Calculated properties

| crystal | space group | system | theory | remark | result | experiment |
|---|---|---|---|---|---|---|
| SrO3 | Aea2 | - | r²SCAN | - | hole effective mass (harmonic mean over directions) 2.105 mₑ | - |
| HfNbCN | R3m | - | GAM | - | density of electronic states g(E) within roughly 0.2 eV on either side of the Fermi level 0.343 states/eV per atom; average Fermi velocity 6.435 10⁵ m/s | - |
| Al5Sn | Cmmm | - | r²SCAN | - | formation energy per atom 0.15 eV atom⁻¹ | - |
| tetragonal AgBS₂ | I4̄2d | - | PBEsol | - | total (electronic + ionic) dielectric constant 9.9 | - |
| orthorhombic Cu2GeSe3 | Imm2 | -1% biaxial strain in the (010) plane | TM | - | calculated energy band gap 0.00 eV | unstrained Cu2GeSe3 (Imm2): band gap 0.78 eV (direct) |
| tetragonal thallium(I) fluoride | P4/nmm | external pressure of 0.5 GPa | r2SCAN+rVV10 | - | (V − V_0)/V_0 -1.892 % | - |
| tetragonal Zn₂ScPd₃ intermetallic | P4/mmm | - | PBEsol | doubtful | c-axis unscreened plasma energy 2.903 eV; ρλ along the c-axis 35.23 10⁻¹⁶ Ω m² | - |
| monoclinic Al₂CuISe₃ | Cm | external pressure of 4 GPa | r2SCAN+D3(BJ) | - | calculated E_g^dir 1.720 eV | - |
| tetragonal Br₄CaCs₂I₂Sr | I4/mmm | - | r²SCAN | - | formation energy per atom -2.25 eV atom⁻¹ | - |
| tetragonal Sc₂Au₃Ag intermetallic | P4mm | - | HSE06 | - | calculated energy band gap 0.00 eV | - |
| orthorhombic BeCdSSe | Pmn2₁ | under biaxial strain of +0.8% in the (001) plane | HSE06 | - | calculated E_g^dir 2.968 eV | - |
| hexagonal CCsFO₃Pb | P6̄m2 | under biaxial strain of +0.5% in the (0001) plane | PBEsol | - | calculated energy band gap 3.42 eV | unstrained CCsFO3Pb (P-6m2): band gap 4.15 eV |
| trigonal AlIn₇N₄P₄ | P3m1 | - | PET-OMat-S (machine-learned potential) | - | lowest Γ-point phonon frequency excluding acoustic modes (imaginary reported as negative) 25.73 1/cm | - |
| PtNi2Al3 | P4/mmm | - | LDA | - | density of electronic states g(E) within roughly 0.2 eV on either side of the Fermi level 0.375 states/eV per atom | - |
| tetragonal CoNiGa₂ intermetallic | P4/mmm | - | rev-vdW-DF2 | - | calculated energy band gap 0.00 eV | - |
| orthorhombic CaAgZn₂Al intermetallic | Imm2 | - | PBEsol | - | formation energy per atom -0.23 eV atom⁻¹ | - |